According to GGA-PBEsol, the Ir-Fe-Ni compound Ir$_3$Fe$_2$Ni$_2$ (space group #63) has a VRH Poisson's ratio of 0.268, a longitudinal sound speed in the polycrystalline material of 5.435 km s⁻¹, a S-wave velocity of the polycrystalline material of 3.061 km s⁻¹ and a Θ$_D$ (elastic) of 439.9 K. According to BEEF-vdW, Cu substituting for Rh in TaRh2Zn (space group I4/mmm) (1 in 16) has a density of states within about 0.4 eV of the Fermi energy of 0.417 states/eV per atom. According to HSE, the (001) facet of hafnium germanide HfGe (space group #225) (10.7-Å-thick slab) has a density of states within about 0.2 eV of the Fermi energy of 0.185 states/eV per atom. According to HSE, the (11-20) surface of Na2ZrTeO6 (space group R-3) (5.5 Å film) has a computed band gap E$_g$ of 4.17 eV. According to HSE, the barium tungstate (001) surface (space group #11) (14.6-Å-thick slab) has a computed band gap E$_g$ of 4.10 eV. At the r²SCAN+rVV10 level, the Nb-Cr-Mn compound Nb$_5$CrMn$_4$ (space group #123) shows a V/N of 14.2 A^3/atom. According to LAK, SnPbGe$_5$Se$_5$Te$_2$ (space group #44) (remark: doubtful: it includes the strain energy of another functional's geometry) has a mixing enthalpy with respect to Imm2 Sn$_2$Ge$_5$Se$_5$Te$_2$ and Imm2 Pb$_2$Ge$_5$Se$_5$Te$_2$ of -2.425 meV atom⁻¹. At the PET-OMAD-S (machine-learned potential) level, a Ge-for-Si substitution ($\mathrm{Ge_{Si}}$) in Nb$_4$SiC$_2$P (space group #187) (site fraction 1/4) shows a substitutional energy of 0.03 eV. According to SOGGA, the In$_2$Al$_3$P$_3$As$_2$ (010) surface (space group #8) (6.1-Å-thick slab) (remark: doubtful: it includes the strain energy of another functional's geometry) has a surface energy of 0.83 J m-2. According to GGA-PBEsol, the (110) surface of Sr2PtH6 (space group Cmce) (10.3 Å film) has a surface energy of 0.68 J m-2. At the GGA-PBEsol level, a neutral Ag monovacancy ($\mathrm{V_{Ag}}$) in Mo-Ag compound Mo$_3$Ag (space group #65) (36-site supercell) shows a density of states within about 0.4 eV of the Fermi energy of 0.714 states/eV per atom. According to AM05, In2Ga2STe3 (space group R3m) has a computed band gap E$_g$ of 0.00 eV. According to GGA-PBEsol, a neutral Mo monovacancy ($\mathrm{V_{Mo}}$) (site 1 of 3) in titanium molybdenum chromium nitride TiMo$_6$CrN$_8$ (space group #2) (32-site supercell) (remark: doubtful: it relaxed to a cell whose proportions differ from the given one's by over 8%) has a density of states within about 0.4 eV of the Fermi energy of 0.429 states/eV per atom, a spin polarisation of the electronic states near the Fermi level of -2.75 %, a M$_{tot}$ per cell of 0.842 Bohr magnetons and a max. atomic spin moment m$_s$ of 1.263 Bohr magnetons. At the TASK level, a neutral H interstitial in AgCN4H4 (space group P-1) (40-atom cell) (remark: doubtful: differences from other cells or methods may come from unequal k-meshes, smearings or other settings) shows a max. atomic spin moment m$_s$ of 0.337 Bohr magnetons. At the r²SCAN level, the Y$_2$OS$_2$ (001) surface (space group #14) (13.4-Å-thick slab) shows a surface energy of 0.87 J m-2. At the HSE12s level, the (010) facet of Ni-Cu-Al compound NiCu$_5$Al$_6$ (space group #65) (12.3-Å-thick slab) shows a density of states within about 0.2 eV of the Fermi energy of 0.159 states/eV per atom. At the GGA-PBEsol level, ScBi2S4Cl (space group C2/m) (remark: doubtful: it relaxed to a cell whose proportions differ from the given one's by over 8%) shows a m$_h$* (harmonic average over directions) of 0.627 m_e, an isotropic shear modulus μ (Hill approximation) of 31.68 GPa, a VRH-averaged elastic modulus E of 79.17 GPa, a VRH Poisson's ratio of 0.250 and a longitudinal sound speed in the polycrystalline material of 4.028 km s⁻¹. According to r²SCAN+D3(BJ), an isolated sheet of Ga3TeSeS (space group Cm) (N = 2 layers) (remark: doubtful) has a conduction band minimum below the vacuum level of 3.54 eV. According to GGA-PBEsol, AgCu$_2$PS$_4$ (space group #31) has a lattice parameter a of 7.515 Å, a b-axis length of 6.232 Å and a cell length c of 6.120 Å. Experimentally, it has a = 7.632, b = 6.292, c = 6.176 Å (single crystal, 293 K, single-crystal X-ray diffraction, on the paper's own axes). At the GGA-PBEsol level, the Ca-Pt-Au compound Ca$_2$PtAu (space group #123) shows a minimum optical phonon frequency ω$_{min}$ at the Γ point (imaginary modes negative) of 62.30 cm⁻¹. According to HSE, a (110) film of Ca2PdAu (about 10 Å thick) has a computed band gap E$_g$ of 0.00 eV. At the r²SCAN level, the Pt-Ni-Ag compound Pt$_4$NiAg (space group #123) shows a density of states within about 0.2 eV of the Fermi energy of 0.730 states/eV per atom, a spin polarisation of the electronic states near the Fermi level of -19.41 % and a max. atomic spin moment m$_s$ of 1.071 Bohr magnetons. At the r²SCAN+D3(BJ)+SOC level, the (100) facet of Y-Sc-Ga compound YScGa (space group #129) (6.4-Å-thick slab) shows a work function φ of 3.16 eV. At the HISS level, the (110) facet of Li-Tl compound LiTl (space group #221) (7.2-Å-thick slab) shows a computed band gap E$_g$ of 0.00 eV. At the r²SCAN level, an Y-for-Nb substitution ($\mathrm{Y_{Nb}}$) in rock-salt niobium carbide (space group #225) (site fraction 1/27) shows a lattice parameter a of 4.499 Å, a mean distance between the dopant and its 6 nearest neighbours of 2.344 Å and a relative change in mean atomic volume of 1.150 %. According to GGA-PBEsol, a Se-for-N substitution ($\mathrm{Se_{N}}$) in MAX-phase Zr$_2$InN (site fraction 1/8) has a substitutional energy of 3.39 eV. At the SCAN level, Ba$_4$Si$_2$Te$_7$S (space group #6) (remark: doubtful: it includes the strain energy of another functional's geometry) shows an enthalpy of formation of -1.31 eV/atom. At the r²SCAN level, luzonite AlGa3As4 (space group P-43m) shows a lattice parameter a of 5.669 Å, a ρ of 4.884 g/cm³, a ⟨d$_{NN}$⟩ of 2.453 Å and a mean interatomic distance between gallium and its 4 nearest neighbouring atoms of 2.456 Å. At the vdW-DF2 level, Zr substituting for Cd in chalcopyrite CdSiAs2 (space group I-42d) (1 in 8) shows a substitutional energy of 0.43 eV. At the r²SCAN+rVV10 level, a neutral Ti monovacancy ($\mathrm{V_{Ti}}$) (next to 2 C and 1 N) in Ti$_8$C$_3$N$_2$ (space group #12) (26-site supercell) shows a density of states within about 0.4 eV of the Fermi energy of 0.482 states/eV per atom. At the GGA-PBEsol level, Au substituting for Te (site 2 of 5) in Ga7Te10 (space group R32) (1 in 20) (remark: doubtful) shows a substitutional energy of 1.34 eV. According to HSE, the (100) facet of cesium lithium antimonide CsLi$_2$Sb (space group #59) (14.3-Å-thick slab) has a computed band gap E$_g$ of 1.59 eV.